Calculated properties

formula; symmetry; case; method; calculated bandgap [eV]; measured
ordered GaP0.5As0.5; P3m1; -; PBE0@PBE; 2.30; GaP0.5As0.5 (alloy, F-43m): band gap 2.0 eV (300 K)
B3N2P; Imm2; (100) slab, 5.5-Å-thick slab; DFT-LDA; 1.52; -
Be2CaP2; C2/m; -; HSE06@PBE; 1.48; -
tarbuttite (HZn2PO5); -; -; PBE+D3(BJ); 3.44; -
chromium thiobromide; Pmmn; 2D sheet, thickness 1 layer; rev-vdW-DF2; 0.47; CrSBr (Pmmn): optical gap 1.33 eV (film, 2 layers, 4 K, micro-photoluminescence)
SrLiSbS3; P21/c; (010) slab, 12.4-Å-thick slab; HSE06@PBE; 1.98; -
zinc-blende indium monoarsenide; -; -; mBJ; 0.35; band gap 0.35 eV (298 K)
GeSiN2O; Cm; (010) slab, 9.0-Å-thick slab; DFT (PBE); 1.75; -
scandium sesquioxide; R-3c; -; r2SCAN meta-GGA; 4.70; Sc2O3 (cubic, Ia-3): band gap 6.0 eV
rh-diindium trioxide; -; (0001) slab, 7.4-Å-thick slab; DFT-LDA; 1.40; bulk In2O3 (corundum (α), R-3c): optical gap 3.7 eV
monoclinic AlGaO3; C2/m; (001) slab, 5.5-Å-thick slab; HSE06@PBE; 3.87; AlGaO3 (alloy, R-3c): band gap 6.45 eV (film, XPS energy-loss onset)
TaSiC2; R3m; (11-20) slab, 4.8-Å-thick slab; optB88-vdW; 0.00; -
CdZnSiGeO6; R3; -; HSE06@PBE; 3.87; -
PbSiCl6; P312; -; r2SCAN+D3(BJ); 3.84; -
gallium monophosphide; C2/m; -; MS2; 1.17; GaP (F-43m): band gap 2.26 eV (approximate)
ordered Ga0.5Al0.5Sb; R3m; (11-20) slab, 6.6-Å-thick slab; HSE06@PBE; 0.57; -
GaAlIn2N4; Pm; -; HSE06@PBE; 2.15; -
WSSe; -; 2D sheet; revPBE; 1.88; -
CuAuSb2; P-3m1; (10-10) slab, 15.1-Å-thick slab; DFT (PBE); 0.00; -
praseodymium; P63/mmc; (0001) slab, 5.6-Å-thick slab; DFT (PBEsol); 0.00; bulk Pr (phase not stated): band gap 0 eV (metallic, no gap)
HgRb2O2; Fmmm; -; mBJ; 3.70; -
geikielite (magnesium titanium trioxide); R-3; -; BLYP; 3.59; band gap 3.7 eV (298 K)
elemental tantalum; Pm-3n; (001) slab, 5.9-Å-thick slab; PBE+rVV10L; 0.00; bulk Ta (Im-3m): band gap 0 eV (a metal, no gap)
SnMg3; -; thin (0001)-oriented layer, thickness ≈ 10 Å, In substituted for the outermost Mg; revPBE; 0.00; -
In4TeSeS2; Pm; 2D sheet, 2-layer; HSE06@PBE; 1.77; -
ordered Hf0.5Ti0.5S2; C2/c; -; PBE+D3(BJ); 0.17; -
MoVN2; P-6m2; (11-20) slab, 7.1-Å-thick slab; DFT-LDA; 0.00; -
Co4Cu3Ag; P-6m2; -; DFT-LDA; 0.00; -
CrTi2N3; Immm; (010) slab, 8.3-Å-thick slab; optB86b-vdW; 0.00; -
SrF2; -; (111) film, about 10 Å thick; r2SCAN meta-GGA; 7.08; -
SrZnPF; -; (100) film, about 8 Å thick, with Cd for the outermost Zn; HSE06@PBE; 1.09; -
InGa4P3As2; Cm; (010) surface, 5.9 Å film; HSE06@PBE; 0.96; -